ordered CdS₀.₆Te₀.₄(100) (space group I4̄m2), 8.8 Å thick
functional: PBE
theoretical min. direct gap: 1.093 eV

Bi₂SSeTe (space group R3m), nanosheet, 2-layer slab
functional: HSE06@PBE
theoretical min. direct gap: 0.850 eV

ordered Mg₀.₅Zn₀.₅Se(112̄0) (space group P3m1), 6.2 Å thick
functional: PBE0@PBE
theoretical min. direct gap: 4.178 eV

B1 MgO(110), 9.0 Å thick
functional: HSE06
theoretical min. direct gap: 3.420 eV
observed: bulk MgO (magnesia, Fm-3m): band gap = 7.8 eV

ordered Ga₀.₂Al₀.₈P(100) (space group I4̄m2), 5.8 Å thick
functional: r²SCAN
theoretical min. direct gap: 0.822 eV

Sr2PdO3 (space group Immm)
functional: LDA
remark: doubtful: the gap is so narrow that the bands may be crossed or inverted
theoretical min. direct gap: 0.460 eV

rutile TiO2 (space group P42/mnm), (100) surface, 6.9 Å film
functional: RPBE
theoretical min. direct gap: 2.150 eV
observed: bulk TiO2 (rutile, P42/mnm): smallest direct gap = 3.2 eV

tetragonal ZrOS(100), 19.9 Å thick
functional: r²SCAN+D3(BJ)
theoretical min. direct gap: 1.439 eV

wurtzite AlAs(112̄0) (space group P6₃mc), 10.0 Å thick
functional: GLLB-SC
theoretical min. direct gap: 2.950 eV
observed: bulk AlAs (F-43m): smallest direct gap = 3.02 eV (at room temperature)

Sb₂SeSTe (space group P2/m)
functional: HSE06@PBE
theoretical min. direct gap: 0.827 eV

ZnCd₂S₂Se (space group I4̄m2)
functional: r²SCAN+D3(BJ)
theoretical min. direct gap: 1.556 eV

rutile HfO2 (space group P42/mnm), (100) surface, 7.3 Å film
functional: HSE06@PBE
theoretical min. direct gap: 5.768 eV
observed: bulk HfO2 (monoclinic, P21/c): smallest direct gap = 5.61 eV (powder, 300 K, diffuse reflectance)